compound & symmetry & system & theory & remark & calculated band gap [eV] & experimental value \\
\hline
orthorhombic GeS & Pnma, no. 62 & +2.4% biaxial strain in the (100) plane & rev-vdW-DF2 & - & 1.34 & unstrained GeS (Pnma): band gap 1.65 eV \\
t-ZrO2 & - & +3% uniaxial strain along [001] & GW (G0W0 from PBE) & - & 5.68 & unstrained ZrO2 (tetragonal, P42/nmc): band gap 5.8 eV \\
SrAl2HfO6 & I-42m, no. 121 & on the lattice of BaAl2HfO6 & r2SCAN meta-GGA & - & 3.70 & - \\
Ga8Se7S & Cm, no. 8 & +1.5% shear strain between [100] and [010] & HSE06@PBE & - & 1.57 & - \\
Ti4C3N & R-3m, no. 166 & +0.75% biaxial strain in the (0001) plane & rSCAN & - & 0.00 & - \\
Nb4TaN5 & C2/m, no. 12 & - & HSE06 hybrid DFT & - & 0.00 & - \\
Ca2AlBiO6 & Fm-3m & at 6 GPa & HSE06@PBE & - & 2.80 & - \\
Zn2SSe & F-43m, no. 216 & - & optB88-vdW & - & 1.50 & - \\
Bi2TaNbO8 & Pm, no. 6 & +3% uniaxial strain along [100], other dimensions held & PBE0@PBE & - & 4.21 & - \\
Sr2ZrTiO6 & P4mm & - & GGA-PBE & - & 1.91 & - \\
Hf3Ta3C4 & P-3m1, no. 164 & at 5 GPa & LAK & - & 0.00 & - \\
HfTiO4 & I-4m2 & - & GGA-PBE & - & 2.34 & HfTiO4 (orthorhombic, Pbcn): optical gap 3.42 eV (film, as deposited, indirect allowed transition, XPS Hf:Ti 0.48:0.52, optical absorption) \\
cubic SrHfO3 & Pm-3m, no. 221 & at 3 GPa & rSCAN & - & 4.38 & SrHfO3 (cubic perovskite, Pm-3m) at ambient pressure: band gap 6.1 eV \\
ZrSe2 & - & free-standing 2D crystal & rev-vdW-DF2 & - & 0.38 & - \\
Ta2Nb2Si3Ge & Pm, no. 6 & +1.5% biaxial strain in the (001) plane, other dimensions held & DFT-LDA & - & 0.00 & - \\
Cu2Tl2SSe3 & C2, no. 5 & on the lattice of Cu2In2SSe3 & DFT-LDA & - & 0.00 & - \\
W4S3Se5 & P3m1, no. 156 & +0.75% uniaxial strain along [0001] & HSE06@PBE & - & 1.20 & - \\
TiGaP & P-62m, no. 189 & - & GGA-PBEsol & - & 0.00 & - \\
B8N7P & Fmm2, no. 42 & - & DFT-LDA & - & 2.00 & - \\
In2AlAs3 & Imm2, no. 44 & - & LAK & - & 1.32 & - \\
CsBiF4 & R-3m, no. 166 & +1.5% shear strain between [0001] and [1-100] & GGA-PBEsol & - & 4.51 & - \\
Li2CaMn3O8 & R-3m, no. 166 & - & RPBE & - & 1.07 & - \\
zinc-blende InSb & F-43m, no. 216 & - & r2SCAN meta-GGA & doubtful: so small a gap may close between the k-points & 0.02 & band gap 0.18 eV (cubic, 300 K) \\
WMoS2Se2 & Cm, no. 8 & +3.6% uniaxial strain along [001] & GW (G0W0 from PBEsol) & - & 1.11 & WMoS2Se2 (alloy, P63/mmc): optical gap 1.74 eV (nanostructure, UV-Vis absorbance) \\